First-principles data

| Crystal | Symmetry | Case | Method | Remark | Result | observed |
|---|---|---|---|---|---|---|
| Sc2GaAlO6 | Cm | cell parameters taken from In2GaAlO6 | DFT-r2SCAN | doubtful | hole mass (harmonic mean over directions) 2.455 m_e | - |
| silicon(IV) oxide | Fd-3m | biaxial ε∥ = -1%, (110) plane | PW91 | - | volume 17.4 Å³ per atom | unstrained SiO2 (Fd-3m): volume 15.04 Å³/atom (diffraction) |
| Ba4Zr3SnO12 | P4/mmm | +2% biaxial strain in the (001) plane | PBE0@PBE | - | calculated band gap 5.02 eV | - |
| beta-moly disilicide | P6222 | - | DFT (LDA) | doubtful: the gap is so narrow that the bands may be crossed or inverted | calculated smallest direct gap 0.510 eV | - |
| Co2Ni5 | Immm | [100] axis strained uniaxially by -1% | MEAM (force field) | - | energy relative to the unstrained cell 0.904 meV/atom; uniaxial stress, positive in tension -2.681 GPa | - |
| LaY3O6 | Cm | - | DFT-PBEsol | - | lattice constant a 13.30 Å; lattice constant b 3.673 Å; lattice constant c 6.495 Å; density 5.977 g/cm³; mean distance to the nearest neighbour 2.252 Å; β of the conventional cell 118.5 ° | - |
| ScAlCO | R-3m | - | DFT-r2SCAN | - | volume 11.6 Å³ per atom | volume 11.55 Å³/atom (293 K, diffraction) |
| ordered Sn0.5Si0.5O2 | Cmmm | biaxial ε∥ = -2%, (001) plane | SCAN | - | volume 9.6 Å³ per atom | - |
| IrCuAl3 | P3m1 | - | PET-OMat-S (machine-learned potential) | without LO-TO splitting | highest zone-center phonon 366 cm⁻¹ | - |
| Sn2BrI3 | P3m1 | - | PBE+D3(BJ) | - | lowest optical phonon at the zone centre (negative if imaginary) 15.65 cm⁻¹; mean electronic relative permittivity 6.490; long-wavelength refractive index (mean over directions) 2.548 | - |
| Hf2SnGeO8 | Cmmm | - | DFT-r2SCAN | - | electron effective mass 0.37 electron masses | - |
| Mn3SSe2 | C2/m | - | LAK | - | electron effective mass 1.18 electron masses | - |